AlIrNbTi (F-43m)
functional: HSE
remark: not the ground state
N(E) within ~0.2 eV of E_F: 0.069 states/eV per atom
spin polarization P close to the Fermi level: 65.36 %
highest spin magnetic moment among all atomic sites: 1.795 Bohr magnetons

Al₅BiP₃Sb (R3m), +5.4% [1-100]/[0001] shear strain
functional: LDA
N(E) within ~0.2 eV of E_F: 0.081 states/eV per atom
total energy per atom referenced to zero strain: 6.420 meV/atom
τ: 1.575 GPa

IrMnRu₂V₂ (I4/mmm)
functional: PET-OMat-S (machine-learned potential)
remark: not the ground state
G_Hill: 71.36 GPa
E_VRH: 192.3 GPa
maximum phonon frequency at Γ (simulation cell): 260.9 cm^-1
Poisson's ratio (Voigt–Reuss–Hill average): 0.348
polycrystalline longitudinal elastic wave velocity v_l: 5.276 km s⁻¹
S-wave velocity of the polycrystalline material: 2.550 km s⁻¹

CsSe₄TeTl (Cm)
functional: MACE-MPA-0 (machine-learned potential)
remark: without LO-TO splitting
highest phonon wavenumber at q = 0 (without LO–TO splitting): 218 cm^-1

N₃Y₂Zr (P-3m1)
functional: r²SCAN
electrical resistivity at 300 K: 21.1 μΩ-cm

3R-tungsten(IV) sulfide (R3m), +4.5% [1-100]/[11-20] shear strain
functional: GFN1-xTB (tight binding)
remark: without LO-TO splitting
highest phonon wavenumber at q = 0 (without LO–TO splitting): 445 cm^-1
experiment: WS2 (P63/mmc): highest zone-centre phonon = 438 cm⁻¹ (at 300 K, by infrared reflectance, on a pressed pellet)

Ga₄Sb₂SnTe (I-42m), at 4 GPa
functional: LDA
cell volume per atom: 26.4 Å^3/atom

L12 Ni₃Pt (Pm-3m), -2% equibiaxial strain in (110)
functional: LDA
remark: doubtful
cell volume per atom: 11.1 Å^3/atom

CaCl2 (R-3m)
functional: PET-MAD-S 1.6+D3(BJ) (machine-learned potential)
maximum phonon frequency at Γ (simulation cell): 303.3 cm^-1

Ni₂Ti (Cmcm), ε_[010] = +2%, uniaxial
functional: LDA
remark: doubtful: the average over energy may be far from the value at the Fermi level itself, and can even change the other way
N(E) within ~0.2 eV of E_F: 0.895 states/eV per atom

Pb2Fe2OS2F2 (I4/mmm), on the lattice of Ba2Fe2OS2F2
functional: PET-OMat-S (machine-learned potential)
lowest optical-branch frequency at the BZ center (negative for an imaginary mode): -47.19 cm^-1

ordered Zn₀.₂₅Cd₀.₇₅Se (P-43m)
functional: LDA
remark: doubtful: it includes the strain energy of another functional's geometry
formation energy: -0.56 eV per atom